Compound	Symmetry	Case	measured	Functional	Theoretical E_gap [eV]
Cd4PbS5	No. 12	-	-	HSE06	1.4
B2GaN4Sc	No. 111	uniaxial [110] strain of +1.6%, laterally clamped	-	PBEsol	2.2
ordered Ta0.5Nb0.5Ru	No. 123	under biaxial strain of +3% in the (100) plane	-	rSCAN	0.0
spinel CdGa2O4	No. 227	ε_biax = +1% in the (001) plane, all other strains zero	unstrained CdGa2O4 (Fd-3m): band gap 3.5 eV (powder, diffuse reflectance)	HSE06@PBE	3.1
O5TaV	No. 31	lattice fixed to that of TaNbO5	-	PBEsol	1.6
cubic SrTiO3	Pm-3m	-	band gap 3.2 eV (cubic perovskite)	revPBE	1.8
ordered Al0.5Ga0.5F3	No. 148	-	-	GW (G0W0@PBE)	10.2
AgAlSnZn5	No. 160	-	-	PBE+D3(BJ)	0.0
Zr2TiPtSi4	Pm	-2% biaxial strain in the (001) plane	-	LAK	0.0
InSbSe2Te	-	atomically thin sheet, biaxial in-plane strain ε = +2%	-	HSE06@PBE	0.8
Al5InWO12	P1	-	-	HSE06@PBE	4.7
CaO6Sr2W	No. 225	at a pressure of 6 GPa	CaO6Sr2W (double perovskite, P21/c) at ambient pressure: band gap 3.51 eV (powder, optical gap quoted from earlier work)	HSE06@PBE	4.7